DFT results

Sr2RuO2S2 (I4/mmm), -0.75% biaxial strain in the (110) plane by PBEsol → net moment 0.2 μB per atom
vanadium manganese boride VMnB (Fmmm, orthorhombic) by r²SCAN → net moment 0.4 μB per atom
MoVS2Se2 (P-6m2, hexagonal), +1.6% isotropic strain within the (0001) plane by PBE+D3(BJ) → net moment 0.1 μB per atom
WMnSrBaO6 (F-43m, cubic), under 4 GPa by PBEsol+U → net moment 0.5 μB per atom
cobalt zinc nitride Co3ZnN (Pm-3m, cubic), magnetic ordering: ferromagnetic by revPBE → net moment 0.6 μB per atom
intermetallic FeCoMnNi (Pmmm, orthorhombic), constrained to the FeCoPtNi lattice by PBEsol → net moment 1.9 μB per atom [lab value: unstrained FeCoMnNi (fcc, Fm-3m): saturation moment per atom 0.19 μB (as-cast, not at 0 K)]
lutetium titanium aluminum oxide LuTiAl2O6 (P4/mmm, tetragonal), constrained to the LuYAl2O6 lattice by PBEsol → net moment 0.1 μB per atom
bismuth iron oxide BiFeO3 (R3m, rhombohedral), under 16 GPa by PBEsol → net moment 0.5 μB per atom [lab value: BiFeO3 (perovskite): saturation moment per atom 0.01 μB (in a saturating field, 5 K, weak ferromagnetism of canted antiferromagnet, epitaxial film, SQUID magnetometry)]
rutile NiF2, -0.8% isotropic strain within the (001) plane by HSE06 → net moment 0.0 μB per atom
intermetallic Fe4Co3Pd (P4/mmm, tetragonal) by revPBE → net moment 2.1 μB per atom
vanadium zirconium selenide VZrSe4, freestanding sheet, biaxially strained in plane by +3.6% by LDA → net moment 0.2 μB per atom
intermetallic GdPtBi (F-43m, cubic) by PBEsol → net moment 2.3 μB per atom [lab value: saturation moment per atom 2.167 μB (single crystal, in a saturating field, 1.4 K, high-field magnetisation)]
intermetallic CoAg3 (P-6m2, hexagonal), -2% isotropic strain within the (0001) plane by RPBE → net moment 0.4 μB per atom
intermetallic MnCoNiAl (P4mm, tetragonal), [110]–[001] shear strain: +0.75% by RPBE → net moment 1.1 μB per atom [lab value: unstrained MnCoNiAl (alloy, Pm-3m): saturation moment per atom 1.17 μB (0 K, VSM at 1.5 T)]
HgMnSSe (Cm), +1.5% biaxial strain in the (001) plane by LDA → net moment 0.0 μB per atom
Fe2Ni (P-3m1) by LDA → net moment 1.9 μB per atom